First-principles data

| Formula | Space group | Case | Functional | Remark | Result | observed |
|---|---|---|---|---|---|---|
| PdNiGe₂ | No. 26 | ε = -2.25% along [010], all other strain components zero | SevenNet-l3i5 (machine-learned potential) | - | ΔE vs. the undeformed cell 3.922 meV per atom; uniaxial stress (tension positive) -3.774 GPa | - |
| AgInPCl | No. 156 | - | PET-OMAD-S+D3(BJ) (machine-learned potential) | - | C44 12.49 GPa | - |
| ordered ZrW₀.₅Mo₀.₅N₂ | No. 8 | -1% biaxial strain parallel to (001) | PET-OMAD-S (machine-learned potential) | - | atomic volume 10.8 Å³/atom | - |
| In₆TeSSe₄ | No. 8 | -3.6% biaxial strain parallel to (001) | PBE+D3(BJ) | - | atomic volume 26.6 Å³/atom | - |
| ordered Ba₀.₅Sr₀.₅ZrO₃ | No. 225 | - | MACE-MPA-0 (machine-learned potential) | - | atomic volume 15.1 Å³/atom | - |
| CaGa2As2 | R-3m | - | DFT (r2SCAN) | without LO-TO splitting | top zone-centre optical mode 286 cm-1 | - |
| InBN₂ | No. 187 | - | rVV10 | - | mass density 4.063 g/cm^3; average nearest-neighbor distance ⟨d_NN⟩ 1.887 Å; length of lattice vector a 3.269 Å; ⟨d_NN⟩ (In site, 3-fold coordination) 1.887 Å | - |
| 1T-HfSe₂ | - | +3% biaxial strain parallel to (0001) | HSEsol | - | calculated band gap 0.98 eV | unstrained HfSe2 (P-3m1): band gap = 1.1 eV |
| CSi₇ | No. 160 | - | GFN1-xTB (tight binding) | - | atomic volume 19.3 Å³/atom | - |
| NiSiAs | No. 216 | - | DFT (LDA) | without LO-TO splitting | top zone-centre optical mode 233 cm-1 | - |
| CaZn₂Sb₂ | No. 164 | -1.5% biaxial strain parallel to (0001) | PET-MAD-S 1.6 (machine-learned potential) | - | atomic volume 24.9 Å³/atom | unstrained CaZn2Sb2 (P-3m1): volume = 25.50 Å³/atom (diffraction) |
| chalcopyrite CuGaS₂ | - | -1.2% biaxial strain parallel to (100) | CHGNet 0.3.0 (machine-learned potential) | - | atomic volume 19.0 Å³/atom | unstrained CuGaS2 (I-42d): volume = 18.75 Å³/atom (diffraction) |
| NaLaHf₂O₆ | No. 38 | - | DFT-PBE | - | atomic volume 13.9 Å³/atom | - |
| WTiO₄ | No. 31 | -2% biaxial strain parallel to (001) | DFT (r2SCAN) | - | density of states within about 0.4 eV of the Fermi energy 0.389 states/eV per atom; ΔE vs. the undeformed cell 8.483 meV per atom; average in-plane stress (tensile positive) -6.085 GPa | - |
| Ge₂Ga₂Te₅ | No. 164 | -2.4% biaxial strain parallel to (0001) | r2SCAN+rVV10 | - | average in-plane stress (tensile positive) -2.668 GPa | - |
| ZrTa2C3 | C2/m | C2/m order with 44% unlike pairs | DFT-PBEsol | - | mass density 11.79 g/cm^3; average nearest-neighbor distance ⟨d_NN⟩ 2.233 Å; length of lattice vector a 16.55 Å; cell parameter along the b axis 3.189 Å; unit-cell parameter c 5.535 Å; β angle of the conventional unit cell 109.4 deg | - |
| Ga₂InP₂Sb | No. 156 | - | DFT (r2SCAN) | - | bulk modulus B 64 GPa | - |
| ordered Mg₀.₄Cd₀.₂Hg₀.₄Te | No. 119 | -1.5% biaxial strain parallel to (110) | DFT-PBE | - | reciprocal of the direction-averaged inverse hole effective mass 0.174 m_0 | - |
| Mg6S5Se | P3m1 | +2% biaxial strain in the (10-10) plane, other dimensions held | DFT (LDA) | - | average electron effective mass 0.22 m_0 | - |
| Si₃Ge₂Sn | No. 156 | +0.5% biaxial strain parallel to (0001) | DFT (r2SCAN) | - | atomic volume 23.4 Å³/atom | - |
| ordered WSe₀.₅Te₁.₅ | No. 44 | Imm2 configuration, 36% heteroatomic pairs | MACE-MPA-0 (machine-learned potential) | doubtful: it includes the strain energy of another functional's geometry | formation enthalpy -0.21 eV atom⁻¹ | - |
| InPS4 | I-4 | -1% biaxial strain in the (001) plane | PBE0@PBE | - | calculated band gap 4.10 eV | unstrained InPS4 (I-4): band gap = 3.44 eV |
| ordered PbHf₀.₅Ti₀.₅O₃ | No. 25 | +0.5% biaxial strain parallel to (001) | DFT-PBEsol | - | length of lattice vector a 4.033 Å; cell parameter along the b axis 7.970 Å; unit-cell parameter c 4.186 Å; mass density 9.093 g/cm^3; average nearest-neighbor distance ⟨d_NN⟩ 2.040 Å; shortest center-to-vertex distance in the O coordination polyhedron 1.763 Å | - |
| CoFe | No. 8 | uniaxial strain ∥ [100]: +2.4% | MACE-MPA-0 (machine-learned potential) | - | ΔE vs. the undeformed cell 3.214 meV per atom; uniaxial stress (tension positive) 3.652 GPa | - |